Computed values

Within PBEsol, a neutral germanium-on-aluminum antisite defect in hexagonal BaAlGe [P-6m2] (24-atom supercell, referenced to the pure elements) is found to have a formation enthalpy of -0.08 eV.
Within r2SCAN+rVV10, tetragonal V5MoMn4 [P4/mmm] is found to have a near-Fermi-level density of states (DOS, window half-width ≈ 0.2 eV) of 0.538 states/eV per atom.
Within LDA, monoclinic Ti2ZrMoTe8 [P2/m] (remark: not the ground state) is found to have a near-Fermi-level density of states (DOS, window half-width ≈ 0.4 eV) of 0.633 states/eV per atom and a largest local spin magnetic moment μ_spin of 0.000 μ_B.
P substituting for S (site 2 of 3) in Zn6S3Se2Te [Cm] (1 in 9) was studied in PBEsol, where its ΔE_sub equals 1.86 eV.
The (110) surface of TiNbRu2 [P4/mmm] (6.5 Å film) was studied in GAM (remark: doubtful: it includes the strain energy of another functional's geometry), where its γ_surf equals 2.69 J m-2.
The (100) surface of TmCo2Ge2 [I4/mmm] (3.9 Å film) was studied in SOGGA (remark: doubtful), where its near-Fermi-level density of states (DOS, window half-width ≈ 0.2 eV) equals 2.621 states/eV per atom.
Within r2SCAN+rVV10, a tetragonal CaNiRuGe2(100) slab [I-4m2] (slab thickness = 6.0 Å) is found to have a γ_surf of 1.77 J m-2.
A freestanding sheet of Sc2BiSbTe6 was studied in PBEsol (remark: doubtful), where its ionization energy equals 5.72 eV.
The (11-20) surface of Ni2CuAl5 [R3m] (6.9 Å film) was studied in PBEsol, where its vacuum work function equals 4.31 eV.
K3ScH5F [P1] was studied in HSE06, where its ΔHf equals -0.86 eV/atom.
a monoclinic Mg2Zn3S4Se(010) slab [Cm] (slab thickness = 5.9 Å) was studied in HSE06, where its mean nearest-neighbour distance equals 2.325 Å, its film thickness (nucleus to nucleus) equals 4.318 Å and its closest atom–atom distance equals 2.258 Å.
Within LDA, rhombohedral Y8C3NSe4 [R-3m] (remark: doubtful: it includes the strain energy of another functional's geometry) is found to have a ΔHf of -1.45 eV/atom.
Within PBEsol, tetragonal Mg4HfAg5 [P4/mmm] is found to have an atomic volume of 17.9 Å^3/atom.
Within HSE06, tetragonal Ni4Cu [I4/m] (remark: doubtful: it includes the strain energy of another functional's geometry) is found to have a ΔHf of 0.03 eV/atom.
Within LDA, monoclinic In4GaAs3Sb2 [Cm] is found to have a computed occupied-unoccupied gap of 0.000 eV.
Within LDA, the (100) surface of KAuCl2 [C2/m] (16.3 Å film) is found to have an E_vac − E_CBM of 3.24 eV.
tetragonal LaRhGa3 [I4mm] was studied in PET-OMAD-S (machine-learned potential) (remark: without LO-TO splitting), where its highest optical phonon frequency at Γ equals 237 1/cm.
Within r²SCAN, an orthorhombic NaCoF3(100) slab [Pnma] (slab thickness = 11.2 Å) (remark: not the ground state) is found to have an E_vac − E_CBM of 3.86 eV.
Within PBEsol, Zr4N5 [I4/m] (remark: without LO-TO splitting) is found to have a highest optical phonon frequency at Γ of 570 1/cm.
Within AM05, a monoclinic Y4PdNi(001) slab [C2/c] (slab thickness = 10.2 Å) is found to have a near-Fermi-level density of states (DOS, window half-width ≈ 0.2 eV) of 1.191 states/eV per atom.
a trigonal AlGaN2(11-20) slab [P3m1] (slab thickness = 6.3 Å) was studied in r²SCAN, where its γ_surf equals 2.20 J m-2.
Within HSE06, a tetragonal Nb5WMn4(101) slab [P4/mmm] (slab thickness = 9.0 Å) is found to have a total magnetic moment per atom of 0.48 μB per atom.
A zinc substitutional on indium in trigonal InGa5P3As3 [P3m1] (1 out of 4) was studied in PBEsol, where its unit-cell parameter a equals 3.930 Å, its c lattice constant equals 19.64 Å, its mean dopant–neighbour distance over the 4 closest atoms equals 2.383 Å and its change in average atomic volume equals -1.386 %.
Within r²SCAN, a tetragonal SrTe3(100) slab [P-421m] (slab thickness = 15.5 Å) is found to have a computed min. direct gap of 1.028 eV.
a cubic NbMnCoGa(110) slab [F-43m] (slab thickness = 6.2 Å) was studied in PBEsol+DMFT, where its maximum long-time d-shell magnetic moment in the paramagnetic phase equals 3.002 μ_B and its maximum short-time (τ = 0) d-shell moment equals 3.288 μ_B.
Within PBEsol, the (11-20) surface of AuInSb [P3m1] (8.1 Å film) (remark: doubtful) is found to have a vacuum work function of 4.49 eV.
An indium substitutional on zinc (site 2 of 2) in tetragonal BeZn4S5 [I-4m2] (1 out of 20) was studied in r²SCAN, where its unit-cell parameter a equals 3.747 Å, its c lattice constant equals 26.82 Å, its mean dopant–neighbour distance over the 4 closest atoms equals 2.612 Å and its change in average atomic volume equals 1.835 %.
Within HSE06, orthorhombic RbC [Pnma] is found to have a unit-cell parameter a of 9.372 Å, a b lattice parameter of 4.766 Å and a c lattice constant of 9.804 Å. When it is measured, a = 9.048, b = 4.837, c = 9.932 Å (powder, on the paper's own axes).
Within HSE06, a neutral Cr-on-Ti antisite in Cu2Ti3CrS8 [R-3m] (28-atom cell) (remark: not the ground state; doubtful) is found to have a spin polarization near the Fermi level of -55.54 % and a cell spin magnetic moment of 8.021 μ_B.
Within GFN1-xTB (tight binding), monoclinic Ge2Si7C3 [Cm] (remark: doubtful: so small a gap may close between the k-points) is found to have a computed bandgap energy of 0.05 eV.
Within vdW-DF-cx, a (10-10)-cut slab of Mg3Sc3Pd2Au (thickness: approx. 12 Å, indexing: ordered cell, substitution: In for outermost Mg) is found to have a near-Fermi-level density of states (DOS, window half-width ≈ 0.2 eV) of 0.806 states/eV per atom.
Within r²SCAN, a sulfur substitutional on oxygen (next to 1 Ge, 1 Hf and 1 Sn) in monoclinic HfSnGe2O8 [C2/m] (1 out of 24) (remark: doubtful: the cell isn't fully relaxed) is found to have a ΔE_sub of 5.05 eV.